lanthanum palladium germanide (La$_3$Pd$_5$Ge) [Imma, no. 74] by r²SCAN → calculated band gap 0.00 eV
potassium copper hafnium sulfide (K$_2$Cu$_2$HfS$_4$) [C2/m, no. 12] by HSE → calculated band gap 0.96 eV
CeO$_2$SY [P3m1, no. 156] by HSE → calculated band gap 2.67 eV
calcium arsenide (CaAs$_2$) [P2$_1$/m, no. 11] by HSE → calculated band gap 0.00 eV
barium mercury nickel fluoride (BaHgNiF$_6$) [P$\bar{3}$1c, no. 163] by HSE → calculated band gap 4.20 eV
K2LiUSe4 [P2/m] by r2SCAN+rVV10 → calculated band gap 0.98 eV
Au-Ag-In compound Au$_2$AgIn [Pmmn, no. 59] by HSE → calculated band gap 0.00 eV
yttrium niobium carbide (YNbC$_2$) [R$\bar{3}$m, no. 166] by HSE → calculated band gap 0.00 eV
PrLa2K3S6 [C2/m] by HSE (remark: 4f levels left out) → calculated band gap 3.36 eV
molybdenum telluride (MoTe$_2$) [P$\bar{6}$m2, no. 187] by GW (G₀W₀@r2SCAN) → calculated band gap 1.17 eV [measured: MoTe2 (P63/mmc): band gap 1.0 eV (indirect, bulk)]
barium ruthenium iridium oxide (Ba$_2$RuIr$_3$O$_{12}$) [Cm, no. 8] by HSE → calculated band gap 0.00 eV
WSeS [P-6m2] by GW (G₀W₀@r2SCAN) → calculated band gap 1.18 eV [measured: WSeS (P3m1): optical gap 1.9 eV (film, 1 layer, 0 K, photoluminescence)]